rev-vdW-DF2 run on Sn4S3Se5 (space group P3m1, no. 156) finished: ΔEf = -0.14 eV atom⁻¹
DFT (PBE) run on SiCO4 (space group P4/nbm, no. 125) (remark: doubtful: the cell is unstable against strain in DFT) finished: elastic tensor component C11 = -140.9 GPa, elastic tensor component C12 = 811.6 GPa, elastic tensor component C13 = 96.29 GPa, elastic tensor component C33 = 719.0 GPa, elastic tensor component C44 = 86.36 GPa
DFT (PBEsol) run on Pb4BeS4Se (space group Cm) finished: ΔEf = -0.52 eV atom⁻¹
DFT (PBE) run on Ni2GeSi (space group Pmc21, no. 26), biaxially strained by +0.5% in the (010) plane finished: DOS near EF (about ±0.2 eV) = 0.271 states/eV per atom, strain energy Es = 0.485 meV/atom, average of the two in-plane principal stresses (tension taken as positive) = 1.293 GPa
DFT (PBE) run on Fe6CdSb4 (space group P-6m2, no. 187) finished: magnetic moment per atom = 1.21 μB/atom
PET-OMAD-S (machine-learned potential) run on Pt10Tl2AsP (space group Pmmm, no. 47) finished: bulk elastic modulus = 205 GPa
SevenNet-l3i5 (machine-learned potential) run on Zn3TeO6 (space group R3) finished: bulk elastic modulus = 140 GPa
DFT (PBEsol) run on WN (space group P63/mmc), +1.5% biaxial strain in the (0001) plane finished: volume per atom = 10.2 Å³ per atom; vs expt.: unstrained WN (P-6m2): volume = 10.23 Å³/atom (diffraction)